Al2O12Si4 (#2) by HSE → theoretical direct gap E_g^dir 5.73 eV
silicon monotelluride (#36) by r²SCAN+rVV10 → density 4.51 g cm⁻³, energy relative to competing phases 58 meV per atom, cohesive energy (E_coh) 3.68 eV per atom
Ba7Br2O15Ru4 (#166) by r²SCAN → K_0 63 GPa
Al2GeMgN4 (#31), wavelength: 589 by HSE06 with independent particles, at long wavelengths → static refractive index (HSE06, independent-particle approximation) 2.02, HSE06 independent-particle birefringence in the long-wavelength limit 0.029
CdCu2S4Si (#7) by r²SCAN+rVV10 → V/N 18.9 A^3/atom [observed: CdCu2S4Si (Pmn21): volume = 19.24 Å³/atom (diffraction)]
CrO24Pb7Zr8 (#1) by B3LYP → V/N 15.1 A^3/atom
vanadium antimonate (#60) by DD-r²SCANH with spin-orbit coupling → theoretical band gap 3.74 eV
Ag8Al7Cd16S32Sb (#121) by r²SCAN → effective electron mass m_n* in the direction of lowest mass 0.27 m₀, electron effective mass in the heaviest direction 0.27 m₀, vertical energy gap from the conduction band edge to the next band up 0.88 eV, minimum CB to CB+1 separation ΔE_min around the CBM 0.80 eV, energy separation between the CBM and the opposite-spin conduction band edge 0.00 eV, smallest principal effective mass of holes 3.64 m₀
Er2(SeO3)3 (P-1) by the study of doping limits (r²SCAN, against HSE06's band edges) → n-type Fermi-level pinning position below the conduction band edge 1.49 eV
GaNdTe2 (#63) by r²SCAN+rVV10 → E_f -1.16 eV per atom
Li2Se4SnZn (#7), (011) surface plane by r²SCAN → specific surface energy 0.30 J m⁻²
Cu3VSe2S2 (Cmm2) by r²SCAN → elastic shear modulus 26 GPa, Young's modulus (Y) 65 GPa